At the r²SCAN+rVV10 level, IrS2 in P-1, triclinic shows a real dielectric function ε_1(633 nm) of 19 and an absorptive part ε_2 of the complex permittivity for 633 nm light of 12.
According to r2SCAN meta-GGA, Cu3Ag in P21/m, monoclinic has a plasma frequency ω_p of 8.51 eV, a Fermi velocity v_F (rms) of 11.3 ×10⁵ m/s, a ρ·λ of 7.88 ×10⁻¹⁶ Ω m², a min. plasma freq. of 8.33 eV, a maximum plasma frequency of 8.72 eV and a figure of merit ρλ along the optimal transport axis of 7.56 ×10⁻¹⁶ Ω m².
According to r²SCAN+rVV10, C5H7N9 in Pc, monoclinic has a cell volume per atom of 9.9 Å^3/atom. When it is measured, the volume is 10.54 Å³/atom (200 K, diffraction).
According to r2SCAN meta-GGA, KRh2SbP in I4mm, tetragonal has an E_f of -0.73 eV/atom.